According to HSE06+D3, CaSrI$_4$ (space group #10) (biaxially strained by +1% in the (100) plane) has a volume per atom of 45.2 Å³ per atom.

According to GFN1-xTB (tight binding), In3P2As (space group P-3m1) (-0.5% uniaxial strain along [0001]) has a volume per atom of 19.8 Å³ per atom.

According to LDA, half-Heusler YPdSb (space group F-43m) (-2.4% biaxial strain in the (001) plane) has a volume per atom of 22.0 Å³ per atom.

At the HSE level, Cu2ZnSnSe4 (space group I-42m) (-1.6% uniaxial strain along [110]) shows a volume per atom of 23.2 Å³ per atom. In experiments on unstrained Cu2ZnSnSe4 (I-42m), the volume is 22.93 Å³/atom (diffraction).

At the EAM (force field) level, Pb$_4$AgNi (space group #123) shows a volume per atom of 27.5 Å³ per atom.

At the GGA-PBEsol level, B$_3$PSb$_2$ (space group #156) shows a volume per atom of 15.7 Å³ per atom.

At the r²SCAN level, Ca$_4$PCl$_5$ (space group #12) (+2% axial strain in the [100] direction) shows a volume per atom of 27.9 Å³ per atom.

At the HSE level, Zr$_3$MgN (space group #47) (external pressure of 4 GPa) shows a volume per atom of 18.3 Å³ per atom.